DFT results

According to vdW-DF-cx, WOBr2I2 (C2/m) has a bulk modulus B0 of 28 GPa. At the PET-OMAD-S (machine-learned potential) level, MgRu2Al3 (P4/mmm) shows an average volume per atom of 15 Å^3/atom. According to HSE06, InZnMg (F-43m) has a density of states within about 0.2 eV of the Fermi energy of 0.293 states/eV per atom, an average Fermi velocity of 12.48 10⁵ m/s, a G_Hill of 26.42 GPa, a Hill Young's modulus EH of 66.83 GPa, an elastic stiffness coefficient c11 of 76.53 GPa and an elastic stiffness coefficient c12 of 32.86 GPa. At the PBEsol+SOC level, A15 Fe (Pm-3n) (+2.4% biaxial strain in the (001) plane, other dimensions held) (remark: doubtful: the result may owe much to the strain of another method's geometry) shows a highest spin moment of any atom of 2.523 Bohr magnetons. In the lab, unstrained Fe (γ, Fm-3m) shows an ordered moment of 0.7 μB (for Fe, neutron diffraction). According to r²SCAN, RhNb (P4/mmm) (+0.8% isotropic strain within the (100) plane) has an average volume per atom of 16 Å^3/atom. Measurements on unstrained RhNb (P4/mmm) find a volume of 15.38 Å³/atom (diffraction). According to r²SCAN, ZrInSi2 (P4/mmm) has an average volume per atom of 18 Å^3/atom. At the PET-OMAD-S (machine-learned potential) level, CaCuPtSi2 (I-4m2) (-1.2% biaxial strain in the (001) plane) shows an E_strain of 2.087 meV per atom and an avg. in-plane stress (+ = tension) of -1.526 GPa. According to r²SCAN, trigonal barium disilicide (P-3m1) (pressurized to 2 GPa) (remark: doubtful) has an average Fermi velocity of 5.755 10⁵ m/s.